Calculated properties

## AgInAt$_{4}$ [No. 82], +0.8% (001) biaxial strain
WC results
computed energy band gap: 1.23 eV

## ordered Zn$_{0.5}$Hg$_{0.5}$Se [No. 8], +1% [001] uniaxial strain
LDA results
computed energy band gap: 0.00 eV

## BaSrAg$_{2}$As$_{2}$ [No. 164], constrained to the BaSrAg$_{2}$P$_{2}$ lattice
LDA (VWN) results
electronic DOS in a window of about ±0.2 eV centered on the Fermi energy: 0.098 states/eV per atom

## TaSi$_{3}$Ge$_{4}$ [No. 160]
optB88-vdW results
remark: doubtful: it includes the strain energy of another functional's geometry
formation energy per atom: 0.34 eV/atom

## Sr$_{2}$TlInBr$_{5}$Cl [No. 1]
evGW0@r2SCAN results
computed energy band gap: 5.73 eV

## BaRa$_{2}$PbF$_{8}$ [No. 123]
PET-MAD-S 1.6 (machine-learned potential) results
speed of sound (shear waves, polycrystal): 1.906 km/s
elastic-constant Debye temperature T$_{D}$: 232.9 K

## CaZn$_{3}$SeTe$_{3}$ [No. 160], at 6 GPa
SevenNet-l3i5 (machine-learned potential) results
cell volume per atom: 27.7 A^3/atom

## alpha-quartz germania
PBEsol results
modulus of rigidity (Hill average): 25.22 GPa
Young's modulus (Voigt–Reuss–Hill average): 62.06 GPa
c$_{11}$: 57.76 GPa
c$_{12}$: 21.31 GPa
c$_{13}$: 24.12 GPa
observed: C11 68.1 GPa (single crystal, Brillouin scattering), C12 22 GPa (single crystal, Brillouin scattering), C13 32 GPa (single crystal, Brillouin scattering); GeO2 (amorphous): Young's modulus 43.1 GPa; GeO2 (tetragonal, P42/mnm): shear modulus 150 GPa (isotropic average)

## Ba2TaO4 [I4/mmm], at 6 GPa
r2SCAN results
unit-cell parameter a: 4.033 Å
c-axis lattice parameter: 13.21 Å
density: 8.034 g/cm³
mean nearest-neighbour (NN) spacing: 2.184 Å
shortest center-to-vertex distance in the Ta coordination polyhedron: 2.016 Å
distance from tantalum to the furthest atom in its first coordination sphere: 2.017 Å

## BaPtGa [No. 194]
SevenNet-l3i5 (machine-learned potential) results
lowest optical-branch frequency at the BZ center (negative for an imaginary mode): 33.57 1/cm

## V3MoSi2 [Fmm2]
LDA results
remark: doubtful: it includes the strain energy of another functional's geometry
formation energy per atom: -0.42 eV/atom

## MgNi2Al [Fm-3m]
r2SCAN results
electronic DOS in a window of about ±0.2 eV centered on the Fermi energy: 0.585 states/eV per atom
mean Fermi velocity ⟨v$_{F}$⟩: 5.638 10⁵ m/s
direction-averaged ω$_{p}$: 6.948 eV
ρ$_{0λ}$ averaged over transport directions: 7.003 10⁻¹⁶ Ω m²

## MgCdGe2P3As [P1], +4.5% uniaxial strain along [010]
HSE06 results
computed direct gap E$_{g}$,dir: 1.720 eV

## BSi$_{2}$As [No. 122], at 3 GPa
PET-OMAD-S (machine-learned potential) results
lowest optical-branch frequency at the BZ center (negative for an imaginary mode): 142.0 1/cm

## Hf$_{2}$TiSnC$_{4}$ [No. 156]
r2SCAN results
cell volume per atom: 15.1 A^3/atom

## LaInSe$_{3}$ [No. 62]
r2SCAN results
lowest optical-branch frequency at the BZ center (negative for an imaginary mode): 35.01 1/cm